{"formula": "LiBa2GaP2H2", "sg": "P-4m2", "case": "(112) surface", "xc": "r2SCAN meta-GGA", "surface energy [J/m²]": 0.63}
{"formula": "BeHgGeSiAs4", "sg": "I-4", "xc": "HSEsol", "net moment [μB per atom]": 0.00}
{"formula": "Sc6O5N", "sg": "P-3m1", "xc": "DFT (PBEsol)", "volume [Å³ per atom]": 10.8}
{"formula": "Ta2Au3Cu3Te8", "sg": "R3m", "case": "temperature: 600, bands: hse06, carriers: electrons, doping: 19", "xc": "AMSET without the carriers' screening of phonons (r²SCAN's bands fitted to HSE06's, with spin-orbit coupling)", "Seebeck coefficient with 10¹⁹ electrons per cm³ at 600 K by AMSET [μV/K]": -498, "peak power factor with electrons at 600 K by AMSET along the best axis [μW/(cm K²)]": 16.8, "ratio of the best axis's peak power factor with electrons at 600 K by AMSET to the worst axis's at that doping": 1.3, "peak figure of merit with electrons at 600 K for an assumed lattice": 0.73}
{"formula": "CdGeTe2", "sg": "P3m1", "xc": "r²SCAN+rVV10", "density [g/cm³]": 5.96, "cohesive energy [eV/atom]": 2.83}
{"formula": "Sc3Mg2SbS8", "sg": "R-3m", "xc": "HSE06 hybrid DFT", "volume [Å³ per atom]": 22.3}
{"formula": "open-framework Si (Si24)", "sg": "Cmcm", "lab value": "bulk modulus 91 GPa (powder, synchrotron X-ray diffraction in a diamond anvil cell)", "xc": "r2SCAN meta-GGA", "bulk modulus [GPa]": 84}
{"formula": "InBi", "sg": "I41md", "xc": "r²SCAN, from the optical spectrum", "plasma energy of the free electrons [eV]": 6.26}
{"formula": "AlScLa2O6", "sg": "P21/c", "xc": "HSE06 hybrid DFT", "calculated band gap [eV]": 6.05}
{"formula": "Ag2In2Te3S", "sg": "C2", "xc": "r²SCAN+rVV10", "calculated Kane energy of the transition across the least direct gap [eV]": 2.71}
{"formula": "Ho3N2", "sg": "P-3m1", "xc": "r²SCAN+D4", "remark": "4f moments left out", "net moment [μB per atom]": 0.00}
{"formula": "B2 PdCu", "sg": "Pm-3m", "xc": "r2SCAN meta-GGA", "width of the hyperbolic range of photon energy [eV]": 0.00, "chroma C*": 3, "lightness L*": 82, "redness a*": 1, "yellowness b*": 3, "least plasma energy over polarisations [eV]": 6.04}